Calculated properties

Task: estimate the GGA-PBE result for Ni₃Au₃Mn₂ in P4̄m2 (at the lattice parameters of Mn₂Pd₃Ni₃).
Answer: magnetic moment 1.14 μB/atom

Task: estimate the rVV10 result for hafnium(III) chloride (HfCl₃) in P3̄1m.
Answer: density of states at the Fermi level 0.739 states/eV per atom

Q: What does PET-OMAD-S (machine-learned potential) give for caesium silver bismuth iodide (Cs₂AgBiI₆) in P4/mmm?
A: The elastic constant C44 is 6.20 GPa, the Poisson's ratio (Hill average) is 0.299, the longitudinal speed of sound in a polycrystal is 2.425 km/s, the transverse speed of sound in a polycrystal is 1.298 km/s and the elastic Debye temperature is 122.5 K.

Task: estimate the r²SCAN result for SnGaFe₆ in P6̄m2 (spins antiparallel between neighbouring (0001) planes) (remark: doubtful: it includes the strain energy of another functional's geometry).
Answer: energy relative to the ferromagnetic start 279.6 meV per Fe atom

Task: estimate the PET-MAD-S 1.6 (machine-learned potential) result for platinum diantimonide (PtSb₂) in Pa3̄ (at the lattice parameters of PtBi₂) (remark: without LO-TO splitting).
Answer: highest zone-center phonon 179 cm-1
In the lab, unstrained PtSb2 (Pa-3) shows a highest zone-centre phonon of 202 cm⁻¹ (single crystal, 295 K, far-infrared reflectivity).

Task: estimate the r²SCAN result for W₂MoO₉ in Cmmm.
Answer: lattice constant a 7.383 Å, lattice constant b 12.78 Å, lattice constant c 3.795 Å, density 5.638 g/cm³, mean distance to the nearest neighbour 1.898 Å and shortest distance from Mo to its first shell of neighbours 1.897 Å

Q: What does WC give for ordered GaP₀.₅As₀.₅ in Cm ([100] axis strained by +3%, remaining dimensions unchanged)?
A: The energy relative to the unstrained cell is 8.427 meV/atom and the uniaxial stress, positive in tension is 4.011 GPa.

Q: What does GGA-PBEsol give for B2 ScRu in Pm-3m (+3% uniaxial strain along [110], other dimensions held)?
A: The lowest optical phonon at the zone centre (negative if imaginary) is 203.8 cm⁻¹.